DFT results

α-manganese monotelluride / LDA / atomic volume 18.3 Å³/atom; vs experimental value: volume 26.62 Å³/atom (diffraction)
Al3GaP2As2 [Fmm2] / GGA-PBE / heat of formation -0.51 eV/atom
rock-salt strontium monoxide [#225] / GGA-PBEsol / heat of formation -2.83 eV/atom; vs experimental value: formation enthalpy -592 kJ/mol, or -3.068 eV/atom (298 K, Kubaschewski thermochemical tables)
Sn₂Si₃C₅ [#160], +1% (10-10) biaxial strain / MACE-MPA-0 (machine-learned potential) / E_strain 2.830 meV/atom / average in-plane stress (tensile positive) 3.489 GPa
NbWAl10 [P312], +1.5% biaxial strain in the (0001) plane / LDA (remark: doubtful) / density of states N(E) averaged over approximately E_F ± 0.4 eV 0.313 states/eV per atom
GaAl3S4 [I-42m], at 7.5 GPa / GGA-PBEsol / unit-cell parameter a 6.872 Å / lattice constant c 5.675 Å / mass density 3.457 g/cm3 / mean nearest-neighbour (NN) spacing 2.397 Å / smallest first-neighbour distance of sulfur 2.246 Å / largest S–ligand distance in the first coordination shell 2.270 Å
MgSn₅O₆ [#99], -1.5% (001) biaxial strain / rev-vdW-DF2 / E_strain 4.580 meV/atom / average in-plane stress (tensile positive) -2.629 GPa
zirconium trisulphide (ZrS₃) [#11], -1% (001) biaxial strain / HSE06@PBE / theoretical smallest direct gap 2.132 eV; vs experimental value: unstrained ZrS3 (ZrSe3 type, P21/m): smallest direct gap 2.57 eV (single crystal, E perpendicular to b, optical absorption)
tungsten monocarbide (WC) [#186] / GGA-PBE / bulk modulus K 265 GPa; vs experimental value: WC (WC type, P-6m2): bulk modulus 384 GPa
Pt₂In [#194], under an applied pressure of 20 GPa / LDA / density of states N(E) averaged over approximately E_F ± 0.2 eV 0.286 states/eV per atom
Cu3Au-type Ag₃Au, using the Ag₃In cell parameters / GGA-PBEsol / mean nearest-neighbour (NN) spacing 2.927 Å / average nearest-neighbor distance at the 12-coordinate Au site 2.927 Å
Sb8Se6Te5S, sheet / HSE06@PBE (remark: doubtful) / electron affinity 3.79 eV